WSnO5 (#8)
functional: DFT-r2SCAN
remark: doubtful
hole effective mass (harmonic mean over directions): 2.616 m_0

Hf2GeS4Se2 (#8)
functional: DFT (LDA)
cell volume per atom: 21.8 Å³/atom

ZnCdMg2O4 (#160)
functional: PBEsol on HSE06 bands + spin-orbit coupling
orientation-averaged electron mobility at 300 K: 221.5 cm²/Vs
in-plane (basal) electron mobility at 300 K: 217.9 cm²/Vs
μe along c at 300 K: 228.9 cm²/Vs
μe along the stress axis at 300 K: 228.9 cm²/Vs
average electron mobility perpendicular to the stress at 300 K: 217.9 cm²/Vs

Ba4MgTe5 (R-3m)
functional: PET-OMAD-S (machine-learned potential)
cell volume per atom: 38.2 Å³/atom

cubic antiperovskite SnCa3O, uniaxial strain ∥ [111]: -3%
functional: DFT-r2SCAN
cell parameter a: 4.785 Å
theoretical density: 3.866 g/cc
mean nearest-neighbour distance: 2.583 Å
minimum distance from Sn to its nearest neighbors: 3.344 Å
maximum first-shell bond length around tin: 3.423 Å
average lateral strain: 0.479 %
experiment: unstrained SnCa3O (Pm-3m): a = 4.827 Å (single crystal, 295 K, single-crystal X-ray diffraction)

Nb2InAlO8 (#8)
functional: DFT (LDA)
E_f: -2.86 eV/atom

La4Co2Zn2BC (I4/mmm)
functional: DFT-r2SCAN
computed band gap: 0.00 eV

Zn2HgCdMg2Te6 (#3), biaxially strained by +1.2% in the (001) plane
functional: DFT-r2SCAN
strain energy Es: 2.194 meV/atom
mean in-plane stress (negative in compression): 0.991 GPa

HfTi4C4 (#87)
functional: PET-OMat-S (machine-learned potential)
cell volume per atom: 11.9 Å³/atom

AgHS (#39), +1.5% (100) biaxial strain, out-of-plane dimension fixed
functional: DFT (LDA)
remark: doubtful: it relaxed to a cell whose proportions differ from the given one's by over 8%
minimum optical phonon frequency ω_min at the Γ point (imaginary modes negative): 55.13 1/cm

NiSn (P6/mmm)
functional: vdW-DF2
cell volume per atom: 19.7 Å³/atom
experiment: NiSn (P63/mmc): volume 18.18 Å³/atom (diffraction)

CuAgCa2P2 (#187)
functional: PBEsol+D3
E_f: -0.84 eV/atom